DFT results

With GGA-PBEsol, we obtain for RaPbCl6 (R-3) (on the lattice of RaSnCl6) an average electron effective mass of 1.10 m0.
Calculations on BaRu₂SiP (I4mm, no. 107) (under uniaxial strain of -3% in the [001] direction, other dimensions fixed) with HSE06 hybrid DFT yield a N(E) within ~0.2 eV of EF of 0.303 states/eV per atom, an E_strain of 4.587 meV/atom and a uniaxial stress σ (positive in tension) of -2.518 GPa.
Calculations on Ba2CdN2 (I4/mmm) (+0.5% uniaxial strain along [110]) with HSE06@PBE yield a computed direct gap Eg,dir of 1.203 eV.
Calculations on SbTeSe₄ (C2/c, no. 15) ((001) in-plane biaxial strain of -0.75%) with rev-vdW-DF2 yield a mean atomic volume of 26.6 Å³ per atom.
Calculations on YCr₂Ga₂ (I4/mmm, no. 139) with r2SCAN meta-GGA yield a mean atomic volume of 18.5 Å³ per atom.
Calculations on monoclinic wolframite-type CuWO₄ with r2SCAN meta-GGA (remark: not the ground state) yield a mean atomic volume of 10.9 Å³ per atom. Measurements on CuWO4 (P-1) find a volume of 11.02 Å³/atom (diffraction).
With PET-OMat-S (machine-learned potential), we obtain for WCoGe (Pnma) an isotropic shear modulus μ (Hill approximation) of 87.59 GPa, a Hill-averaged Young's modulus of 233.2 GPa, a ν_VRH of 0.331, an isotropic aggregate VP of 5.172 km/s, an isotropic aggregate VS of 2.598 km/s and a Debye temperature ΘD from the average sound velocity of 364.7 K.
Calculations on Ga3AlBP5 (R3m) with r2SCAN meta-GGA yield a mean atomic volume of 18.6 Å³ per atom.
With MACE-MPA-0 (machine-learned potential), we obtain for FeCoAl2 (I41/amd) an E_form of -0.48 eV per atom.
Calculations on Al5Sb3Se3 (Pmm2) (+1.6% uniaxial strain along [010]) with HSE06 hybrid DFT yield a unit cell dimension a of 4.161 Å, a unit-cell edge length b of 12.65 Å, a c of 5.993 Å, a D_calc of 3.879 g/cc, a mean NN distance of 2.474 Å and a shortest Se–neighbor distance in the first coordination shell of 2.327 Å.
Calculations on Ba₂Ti₂O₅ (Pmmm, no. 47) with r2SCAN meta-GGA yield a mean atomic volume of 14.3 Å³ per atom.
Calculations on KGa₆ (Pm-3m, no. 221) with PET-OMAD-S (machine-learned potential) yield a mean atomic volume of 30.5 Å³ per atom.